Calculated properties

We ran GGA-PBEsol on trigonal PtCuAl3 (P3m1, trigonal) and found that its volume per atom is 15.3 Å3/atom.
We ran GGA-PBEsol on cubic Ti3NbC4 (Pm-3m, cubic) and found that its crystal density is 5.785 g/cm^3, its nearest-neighbor distance averaged over all atoms is 2.169 Å, its lattice constant a is 4.339 Å, its average nearest-neighbor distance around Ti (CN = 6) is 2.169 Å and its average nearest-neighbor distance around Nb (CN = 6) is 2.169 Å.
We ran PET-MAD-S 1.6 (machine-learned potential) on hexagonal W2MoN3 (P-6m2, hexagonal) (remark: without LO-TO splitting) and found that its top zone-centre optical mode is 479 1/cm.
We ran r2SCAN+D3(BJ) on ZnSe (P63/mmc) and found that its volume per atom is 18.6 Å3/atom. Experiment gives ZnSe (F-43m) a volume of 22.76 Å³/atom (diffraction).
We ran r2SCAN meta-GGA on bcc W (-3% equibiaxial strain in (001), other strain components zero) and found that its phonon contribution to the basal-plane electrical resistivity at 300 K is 4.103 μΩ cm, its ρph(300 K) along c is 4.292 μΩ cm, its EPC constant λ is 0.269 and its electronic mean free path at T = 300 K is 20.62 nm. In experiments on unstrained W (Im-3m), the resistivity is 5.5 μΩ cm (bulk value) and the electron–phonon coupling constant is 0.28 (by McMillan's formula). In experiments on unstrained W (bcc, Im-3m), the resistivity is 5.3 μΩ cm (296 K).
When tetragonal AgInTe2 (I-42d, tetragonal) is calculated with GGA-PBEsol, the enthalpy of formation is -0.22 eV per atom. Experiment gives AgInTe2 (I-42d) a formation enthalpy of -123 kJ/mol.
We ran GGA-PBEsol on TaTiRu2 (P4/mmm) and found that its ΘD (elastic) is 366.0 K.
We ran GGA-PBEsol on cubic YP (Fm-3m, cubic) and found that its crystal density is 4.526 g/cm^3, its nearest-neighbor distance averaged over all atoms is 2.802 Å, its lattice constant a is 5.603 Å and its mean Y-site bond distance (CN = 6) is 2.802 Å. In experiments on it, the density is 4.32 g/cm³ (X-ray) and a = 5.661 Å (X-ray diffraction).
We ran HSE06 hybrid DFT on tetragonal ordered Al0.5Ga0.5P (P-4m2, tetragonal) (remark: doubtful: it includes the strain energy of another functional's geometry) and found that its mixing energy relative to GaP and AlP in the F-43m structure is 2.415 meV/atom.
We ran PBE+D3(BJ) on tetragonal Na2HgO2 (I4/mmm, tetragonal) (-4.5% equibiaxial strain in (001), other strain components zero) and found that its elastic strain energy is 24.23 meV/atom and its avg. in-plane stress (+ = tension) is -6.087 GPa.
When cubic Li2O (Fm-3m, cubic) (shear strain of +1.5% between the [001] and [110] directions) is calculated with rigid-ion Morse (force field) (remark: without LO-TO splitting), the top zone-centre optical mode is 573 1/cm. When unstrained Li2O (antifluorite, Fm-3m) is measured, the highest zone-centre phonon is 520 cm⁻¹ (powder, Raman spectroscopy).
When hexagonal CdS (P63mc, hexagonal) (constrained to the CdSe lattice) is calculated with GGA-PBEsol, the hole effective mass mh* harmonically averaged over directions is 0.291 m₀. As measured, unstrained CdS (P63mc) has a hole mass of 0.8 m_e (300 K).
We ran GGA-PBEsol on B2NAs (P-4m2) (+1% biaxial strain in the (001) plane) and found that its polycrystalline shear modulus in the Voigt-Reuss-Hill approximation is 167.8 GPa, its Hill-averaged Young's modulus is 390.7 GPa, its elastic stiffness c11 is 413.0 GPa, its elastic stiffness c12 is 47.62 GPa, its elastic stiffness c13 is 101.4 GPa and its elastic stiffness c33 is 423.6 GPa.
We ran rSCAN on trigonal B2NP (P3m1, trigonal) and found that its hole effective mass mh* harmonically averaged over directions is 0.313 m₀.
When cubic Mg3PbS4 (Pm-3m, cubic) is calculated with PET-OMAD-S (machine-learned potential), the volume per atom is 20.0 Å3/atom.
When trigonal CaMg2Bi2 (P-3m1, trigonal) (pressure: 2 GPa) is calculated with DFT-LDA, the theoretical energy band gap is 0.56 eV.
When rhombohedral RbO3Br (R3m, rhombohedral) (biaxial ε∥ = -1%, (0001) plane) is calculated with r2SCAN meta-GGA (remark: doubtful), the nearest-neighbor distance averaged over all atoms is 1.946 Å.
We ran HSE06@PBE on GeSi3 (R3m) and found that its theoretical lowest direct bandgap is 1.769 eV.
We ran r2SCAN meta-GGA on trigonal TiTa3Al2C2 (P3m1, trigonal) and found that its electronic density of states near the Fermi level (within about 0.2 eV) is 0.322 states/eV per atom, its polycrystalline shear modulus in the Voigt-Reuss-Hill approximation is 132.1 GPa, its Hill-averaged Young's modulus is 322.9 GPa, its elastic stiffness c11 is 360.6 GPa, its elastic stiffness c12 is 118.5 GPa and its elastic stiffness c13 is 112.7 GPa.
When α-B (R-3m) (-1.6% biaxial strain in the (10-10) plane) is calculated with r2SCAN meta-GGA, the hole effective mass mh* harmonically averaged over directions is 0.260 m₀. As measured, unstrained B (β-rhombohedral, R-3m) has a hole mass of 1.8 m_e.
When tetragonal ZrIn (P4/nmm, tetragonal) is calculated with DFT-LDA, the enthalpy of formation is -0.18 eV per atom.
When tetragonal Y2AsPO8 (I-4m2, tetragonal) is calculated with PET-OMAD-S (machine-learned potential), the polycrystalline shear wave velocity is 3.598 km s⁻¹ and the ΘD (elastic) is 515.2 K.
We ran GGA-PBEsol on tetragonal TiRuGe (P4/nmm, tetragonal) and found that its enthalpy of formation is -0.56 eV per atom.
We ran GGA-PBE on anti-NiAs-type NbN and found that its resistivity–mean free path product in the basal plane is 25.83 10⁻¹⁶ Ω m² and its ρλ figure of merit for c-axis transport is 17.61 10⁻¹⁶ Ω m².